{"formula": "CdZnTe2", "sg": "P-4m2", "xc": "PBEsol", "atomic volume [A^3/atom]": 30.7}
{"formula": "rhombohedral Ga7N3As3Bi", "sg": "No. 160", "xc": "PBE", "atomic volume [A^3/atom]": 19.3}
{"formula": "monoclinic GaInAsP", "sg": "No. 8", "xc": "PET-OMat-S (machine-learned potential)", "atomic volume [A^3/atom]": 25.1}
{"formula": "tetragonal SnRb2GeI6", "sg": "No. 123", "xc": "PBEsol", "atomic volume [A^3/atom]": 43.1}
{"formula": "Si2GeSn", "sg": "P-4m2", "case": "-1% biaxial strain in the (001) plane", "xc": "GFN1-xTB (tight binding)", "atomic volume [A^3/atom]": 24.7}
{"formula": "tetragonal MnLiAsO4", "sg": "No. 82", "xc": "PBE", "atomic volume [A^3/atom]": 14.1}
{"formula": "rhombohedral Mg2SnPb2S5", "sg": "No. 160", "xc": "PET-MAD-S 1.6 (machine-learned potential)", "atomic volume [A^3/atom]": 22.6}
{"formula": "tetragonal Nb4NaO5F", "sg": "No. 123", "xc": "PBEsol", "atomic volume [A^3/atom]": 12.8}
{"formula": "GeSc2Se2Te2", "sg": "R3m", "xc": "rVV10", "atomic volume [A^3/atom]": 27.2}
{"formula": "rhombohedral PbGeP2", "sg": "No. 160", "xc": "rev-vdW-DF2", "atomic volume [A^3/atom]": 27.8}
{"formula": "tetragonal Mg2LaKO4", "sg": "No. 123", "case": "(001) biaxial strain, ε = -1.5%", "xc": "PBEsol", "atomic volume [A^3/atom]": 14.2}
{"formula": "cubic Si4Ge3C", "sg": "No. 215", "xc": "revPBE", "atomic volume [A^3/atom]": 18.9}
{"formula": "rhombohedral SnAl2CaO6", "sg": "No. 155", "case": "15 GPa", "xc": "PBEsol", "atomic volume [A^3/atom]": 9.4}
{"formula": "cubic Sr3Ca", "sg": "No. 221", "xc": "PBEsol", "atomic volume [A^3/atom]": 49.2}
{"formula": "demicheleite-(Cl) (BiSCl)", "case": "6 GPa", "xc": "r2SCAN+D3(BJ)", "atomic volume [A^3/atom]": 22.4, "measured": "BiSCl (Pnma) at ambient pressure: volume = 25.33 Å³/atom (diffraction)"}
{"formula": "Al3SbAs2O12", "sg": "C2", "xc": "PBE", "atomic volume [A^3/atom]": 15.2}